First-principles data

Within HSE06@PBE, AlBNP (112̄0) in P3m1, no. 156 (slab thickness = 6.3 Å) is found to have a VBM depth below vacuum of 5.75 eV.

Within HSE06@PBE, P substituting for S in a sheet of MoSSe (12.5% P) (remark: doubtful) is found to have a VBM depth below vacuum of 5.68 eV.

The (100) surface of In2NAs in Pmn21 (3.9 Å film) was studied in PBE+D3(BJ), where its VBM depth below vacuum equals 5.08 eV.

Within HSE06@PBE, a sheet of orthorhombic GeS in Pnma (4 layers) is found to have a VBM depth below vacuum of 5.26 eV. When GeS (orthorhombic layered, Pnma) is measured, the ionisation energy is 5.74 eV (XPS).

Within HSE03, SnGeSeTe (112̄0) in R3m, no. 160 (slab thickness = 6.3 Å) is found to have a VBM depth below vacuum of 4.65 eV.

The (11-20) surface of SnGe2SeTe2 in P3m1 (6.3 Å film) was studied in GGA-PBE, where its VBM depth below vacuum equals 4.86 eV.

Within GGA-PBEsol, columbite TiO₂ (001) (slab thickness = 7.3 Å) is found to have a VBM depth below vacuum of 6.67 eV. When TiO2 (P42/mnm) is measured, the ionisation energy is 7.57 eV (single crystal, (001) face, UPS work function plus XPS valence-band edge).

A two-dimensional structure of ordered W₀.₅Mo₀.₅O₂ in Cm, no. 8 (3L) was studied in HSE, where its VBM depth below vacuum equals 6.94 eV.

Within RPBE, SnZnO₃ (100) in C2/m, no. 12 (slab thickness = 18.9 Å) is found to have a VBM depth below vacuum of 5.93 eV.

The (010) surface of Mg2Zn3Te5 in R3m (4.4 Å film) was studied in GGA-PBEsol, where its VBM depth below vacuum equals 5.64 eV.

ordered Ge₀.₅Si₀.₅O₂ (001) in P4̄2₁m, no. 113 (slab thickness = 11.1 Å) was studied in HSE06@PBE, where its VBM depth below vacuum equals 7.82 eV.

Within GGA-PBEsol, a film with its surfaces parallel to the (001) planes of ZrO₂ (roughly 8 Å in thickness, outermost O sites occupied by S) is found to have a VBM depth below vacuum of 6.69 eV.

The (010) surface of Cu2SnS3 in Cc (16.9 Å film) was studied in GGA-PBE, where its VBM depth below vacuum equals 4.78 eV. Experiment gives Cu2SnS3 (Cc) an ionisation energy of 5.18 eV (powder, photoemission yield spectroscopy).

Within DFT-LDA, ordered Sn₀.₅Ge₀.₅ (112̄0) in P3m1, no. 156 (H-capped slab of thickness 6.5 Å) is found to have a VBM depth below vacuum of 4.77 eV.

The (11-20) surface of BaAg2S2 in P-3m1 (8.8 Å film) was studied in GGA-PBEsol, where its VBM depth below vacuum equals 4.13 eV.

A two-dimensional structure of ordered GaSe₀.₅S₀.₅ was studied in DFT-LDA (remark: doubtful), where its VBM depth below vacuum equals 6.28 eV.

Within PBE+D3(BJ), a sheet of W2MoS5Se in Cm (1 layer) (remark: doubtful) is found to have a VBM depth below vacuum of 5.76 eV.

A sheet of WSSe in P-3m1 (4 layers) was studied in PBE+D3(BJ), where its VBM depth below vacuum equals 4.44 eV.

Within r²SCAN, ordered Al₀.₅Ga₀.₅As (010) in Cm, no. 8 (slab thickness = 4.0 Å) is found to have a VBM depth below vacuum of 5.88 eV.

Within DFT-LDA, a film with its surfaces parallel to the (100) planes of Ga₂O₃ (roughly 12 Å in thickness, outermost Ga sites occupied by Al) is found to have a VBM depth below vacuum of 7.09 eV.

Within DFT-LDA, a sheet of beta-GaS in P63/mmc (1 layer) is found to have a VBM depth below vacuum of 6.49 eV. When GaS (P63/mmc) is measured, the ionisation energy is 6.5 eV (ultraviolet photoemission in ultrahigh vacuum).

A two-dimensional structure of Sn₃MgO₄ in Amm2, no. 38 (1L nanosheet) was studied in HSE06@PBE (remark: doubtful), where its VBM depth below vacuum equals 5.99 eV.

hexagonal LaCl₃ (0001) (slab thickness = 4.4 Å) was studied in r²SCAN, where its VBM depth below vacuum equals 8.65 eV.

Within DFT-LDA, a two-dimensional structure of Sb₂SSeTe in R3m, no. 160 (3L) (remark: doubtful) is found to have a VBM depth below vacuum of 5.71 eV.